Crystal; Space group; System; Method; Remark; Theoretical band-gap energy [eV]; expt.
Ni5In2; Cccm; -3% biaxial strain in the (001) plane; HSE06 hybrid DFT; -; 0.00; -
S; #154; uniaxial [0001] strain of +1%; rev-vdW-DF2; doubtful: it relaxed to a cell whose proportions differ from the given one's by over 8%; 1.67; unstrained S (Fddd): band gap = 2.6 eV (300 K)
Cd₂Ge₃; #12; -; DFT (PBEsol); -; 0.00; -
C₅H₅NO₃S; #14; -; PBEsol+D3; -; 2.62; -
NiAu₆Co₂; #69; -; N12; -; 0.00; -
Sc₂O₃; #61; -; HSE06 hybrid DFT; -; 5.72; Sc2O3 (Ia-3): band gap = 6.3 eV
SrBaSb₂O₆; #8; -; LAK; -; 1.37; -
PbSn2S3; P-3m1; on the lattice of PbSn2Se3; mBEEF; -; 0.47; -
BAl₆P₂As₅; #44; -; HSE06 hybrid DFT; -; 1.45; -
rock-salt RbF; Fm-3m; +2% uniaxial strain along [001]; vdW-DF-C09; -; 5.67; unstrained RbF (NaCl structure, Fm-3m): band gap = 10.3 eV
orthorhombic AgCNS; -; uniaxial [001] strain of +1%; HSE06 hybrid DFT; -; 3.59; AgCNS (C2/c): band gap = 3.4 eV (powder, nanostructure, diffuse reflectance)
CoCrMn₃Ge₃; #182; -; DFT (PBEsol); -; 0.00; -
Sc3MoCo4; P4/mmm; -; BEEF-vdW; -; 0.00; -
Sc₅LaSiSe₃S₂; #8; -; DFT (PBEsol); -; 0.00; -
Fe₅BGe₂; #140; +3% equibiaxial strain in (100), other strain components zero; r2SCAN meta-GGA; -; 0.00; -
In₄Fe₃Mn₂; #164; pressure: 12 GPa; HSE06 hybrid DFT; -; 0.00; -